Simulation summary

Q: What does DFT-PBEsol give for Zr incorporated on the Ta sublattice in L12 TaIr3 (Pm-3m, no. 221) (1 of 8 replaced)?
A: The D(E) averaged from about 0.4 eV below to about 0.4 eV above EF is 0.444 states/eV per atom.

Task: estimate the MACE-MPA-0 (machine-learned potential) result for a neutral Te-site vacancy (next to 3 Zr) in a sheet of Zr2VTe6 (27-atom supercell, referenced to the pure elements).
Answer: E_f 1.63 eV

Q: What does rev-vdW-DF2 give for the (110) face of Pt3Cu2 (P4/m, no. 83) (8.6 Å thick)?
A: The electron work function is 5.15 eV.

Q: What does DFT-HSE06 give for Ge incorporated on the Mo sublattice in BaMoO4 (C2/c, no. 15) (1 of 4 replaced)?
A: The calculated width of the largest electronic gap close to EF is 3.259 eV, the calculated gap between the highest occupied and lowest unoccupied levels is 1.833 eV, the total spin moment per cell is 2 μB and the maximum local spin moment is 0.635 μB.
In the lab, undoped BaMoO4 (I41/a) shows a band gap of 4.43 eV (Urbach fit of absorption edge).

Task: estimate the r2SCAN+D3(BJ)-ATM result for the (100) face of Li2BaGeO4 (I-42m, no. 121) (5.4 Å thick) (remark: doubtful: it includes the strain energy of another functional's geometry).
Answer: surface energy per unit area 0.92 J m⁻²

Task: estimate the DFT-HSE06 result for a neutral S vacancy (site 8 of 8) in MgHg2Zn5S8 (P3m1) (48-atom cell, from the pure elements) (remark: doubtful: it includes the strain energy of another functional's geometry).
Answer: E_f 3.87 eV

Q: What does DFT-PBEsol give for the (100) face of Ti4NbGa3 (I4/mcm, no. 140) (10.1 Å thick)?
A: The electron work function is 4.11 eV.

Task: estimate the r2SCAN+rVV10 result for Cd incorporated on the Tl sublattice (8-fold site) in Tl3CoCl5 (I4/mcm, no. 140) (1 of 12 replaced).
Answer: total spin moment per cell 11 μB and maximum local spin moment 2.413 μB

Q: What does DFT (LDA) give for SrHN (Cmcm)?
A: The directional harmonic mean hole mass ⟨1/mh*⟩⁻¹ is 0.510 mₑ.

Q: What does DFT-HSE06 give for Ti incorporated on the Mg sublattice in bridgmanite (MgSiO3) (1 of 8 replaced)?
A: The ΔE_sub is 1.66 eV.

Task: estimate the DFT-HSE06 result for the (100) face of Ni6SiS2 (I4mm, no. 107) (6.9 Å thick).
Answer: calculated electronic band gap 0.00 eV

Task: estimate the DFT-HSE06 result for the (100) face of Cs2PtF4Cl2 (I4/mmm, no. 139) (13.9 Å thick).
Answer: EA 4.11 eV

Q: What does DFT-r2SCAN give for La2GaTe (R-3m, no. 166)?
A: The volume is 33.0 Å3/atom.

Task: estimate the DFT-HSE06 result for the (001) surface of Ti2VGe6 (C222) (20.0 Å film).
Answer: calculated electronic band gap 0.00 eV

Q: What does DFT-PBEsol give for the (100) face of NaFe2Sb2 (I4/mmm, no. 139) (6.9 Å thick)?
A: The electron work function is 3.80 eV.

Q: What does DFT-HSE06 give for the (110) face of YZr4Ru5 (P4/mmm, no. 123) (6.9 Å thick)?
A: The electron work function is 4.18 eV.